We ran SOGGA11 on RbNbSe$_{3}$ (Cmc2$_{1}$) (remark: doubtful: it relaxed to a cell whose proportions differ from the given one's by over 8%) and found that its calculated direct band gap is 0.355 eV. When Lu$_{2}$O$_{2}$Se (P$\bar{3}$m1) (using the Y$_{2}$O$_{2}$Se cell parameters) is calculated with sX-LDA, the calculated direct band gap is 2.446 eV. We ran PBE0+SOC on Ga$_{2}$Se$_{2}$S (Cm) ((100) plane strained biaxially by -4.5%, remaining dimensions unchanged) and found that its calculated direct band gap is 2.724 eV. When AgAuAl$_{2}$O$_{4}$ (P$\bar{6}$m2) is calculated with HSE06 hybrid DFT, the calculated direct band gap is 2.789 eV. We ran HSE06 hybrid DFT on stannite Cu$_{2}$HgGeS$_{4}$ (I$\bar{4}$2m) (strained +2.25% in shear between [001] and [110]) and found that its calculated direct band gap is 1.109 eV. When unstrained Cu2HgGeS4 (high-temperature orthorhombic, Pmn21) is measured, the band gap is 1.6 eV. We ran r2SCAN+SOC on Ag$_{2}$HgSiSe$_{3}$Te (Cm) and found that its calculated direct band gap is 0.284 eV. When LiZnBiF$_{6}$ (P3) is calculated with DSH, the calculated direct band gap is 8.804 eV. When Na$_{2}$HgBr$_{2}$I$_{2}$ (P1) (using the Ag$_{2}$HgBr$_{2}$I$_{2}$ cell parameters) is calculated with GW (G₀W₀@r2SCAN), the calculated direct band gap is 4.387 eV. When MgCd$_{2}$WN$_{4}$ (I$\bar{4}$2m) is calculated with r2SCAN meta-GGA, the calculated direct band gap is 2.490 eV. We ran DFT-LDA on Ca2Pb3O8 (C2/m) (at 15 GPa) and found that its calculated direct band gap is 1.760 eV. We ran HSE06 hybrid DFT on ZnGaPO (Pca2$_{1}$) and found that its calculated direct band gap is 1.996 eV, its hole eff. mass (directional harmonic avg.) is 1.123 m₀, its Voigt–Reuss–Hill shear modulus is 48.29 GPa, its isotropic Young's modulus in the Voigt–Reuss–Hill (VRH) scheme is 124.7 GPa, its Voigt-Reuss-Hill Poisson ratio ν$_{VRH}$ is 0.291 and its longitudinal wave speed c$_{L}$ in a polycrystal is 5.847 km s⁻¹. We ran WC on SrCaO2 (I41/amd) (+3% uniaxial strain along [110], other dimensions held) and found that its calculated direct band gap is 3.313 eV. We ran DD-PBE0 on SrCl$_{4}$ (P$\bar{1}$) and found that its calculated direct band gap is 5.303 eV. We ran HSE06 hybrid DFT on YScIn$_{2}$N$_{4}$ (I$\bar{4}$m2) (biaxial ε$_{∥}$ = +1.5%, (001) plane) and found that its calculated direct band gap is 2.384 eV. When BaNb2O6 (C2/m) (-0.8% uniaxial strain along [001]) is calculated with HISS+SOC, the calculated direct band gap is 6.015 eV, the energy difference ΔE with respect to the unstrained lattice is 0.421 meV/atom and the uniaxial stress (tension positive) is -1.093 GPa. When unstrained BaNb2O6 (C2221) is measured, the band gap is 3.77 eV (powder, diffuse reflectance). We ran HSEsol on K2Te5 (C2/m) and found that its calculated direct band gap is 0.931 eV. We ran DD-RSH-CAM on YScGe$_{2}$O$_{7}$ (C2) (biaxial ε$_{∥}$ = -2.4%, (001) plane) and found that its calculated direct band gap is 8.011 eV. We ran HSE06 hybrid DFT on NaSrAs (F$\bar{4}$3m) (using the NaSrP cell parameters) and found that its calculated direct band gap is 2.440 eV. When AgInP$_{2}$Se$_{5}$S (P1) is calculated with evGW0@r2SCAN, the calculated direct band gap is 2.177 eV. When PdS$_{2}$Cl$_{6}$ (P$\bar{1}$) is calculated with r2SCAN+D3(BJ), the calculated direct band gap is 1.772 eV. We ran B3PW91 on Li$_{2}$NiO$_{2}$ (Immm) and found that its calculated direct band gap is 4.218 eV. We ran HSE06+D3(BJ) on AlInSi$_{2}$S$_{6}$ (Cm) (under uniaxial strain of +2.4% in the [100] direction, other dimensions fixed) and found that its calculated direct band gap is 2.502 eV, its energy difference ΔE with respect to the unstrained lattice is 2.328 meV/atom and its uniaxial stress (tension positive) is 1.445 GPa. When In$_{2}$STe$_{2}$ (Imm2) is calculated with HSE06 hybrid DFT, the calculated direct band gap is 1.900 eV. When Lu$_{2}$PbI$_{2}$ (R$\bar{3}$m) is calculated with HSE06+D3(BJ), the calculated direct band gap is 1.055 eV. We ran HSE06 hybrid DFT on NaSbSe$_{2}$ (R$\bar{3}$m) (biaxial ε$_{∥}$ = -1.5%, (11$\bar{2}$0) plane) and found that its calculated direct band gap is 1.388 eV, its energy difference ΔE with respect to the unstrained lattice is 3.008 meV/atom and its mean in-plane stress (negative in compression) is -1.277 GPa. As measured, unstrained NaSbSe2 (Fm-3m) has a band gap of 1.3 eV (298 K, approximate). When AuPbCl$_{3}$ (Pm) is calculated with HSE06 hybrid DFT, the calculated direct band gap is 4.381 eV. When Zn2TiO4 (Fd-3m) is calculated with HSE06 hybrid DFT, the calculated direct band gap is 5.332 eV. Experimentally, it has an optical gap of 3.56 eV (cubic inverse spinel, direct Tauc plot, phase assigned within multiphase powder, diffuse reflectance Tauc plot). When NaLaTe$_{2}$ (P$\bar{3}$m1) is calculated with HSE06 hybrid DFT, the calculated direct band gap is 2.582 eV. When SeTe$_{2}$ (P1) (biaxial ε$_{∥}$ = +1%, (001) plane) is calculated with HSE06+D3, the calculated direct band gap is 1.310 eV, the energy difference ΔE with respect to the unstrained lattice is 0.811 meV/atom and the mean in-plane stress (negative in compression) is 0.423 GPa. When MgSiO$_{3}$ post-perovskite ([010] axis strained uniaxially by +1%) is calculated with PBEsol+D3(BJ), the calculated direct band gap is 4.960 eV. When unstrained MgSiO3 (enstatite, Pbca) is measured, the band gap is 8.8 eV (300 K, normal-incidence specular reflectance). We ran DFT (PBEsol) on Zn$_{4}$SeTe$_{3}$ (P3m1) and found that its calculated direct band gap is 0.613 eV. When ZnTiO$_{3}$ (P$\bar{1}$) (biaxial ε$_{∥}$ = +1%, (001) plane) is calculated with HSEsol, the calculated direct band gap is 4.937 eV. Experimentally, unstrained ZnTiO3 (R-3) has a band gap of 3.1 eV.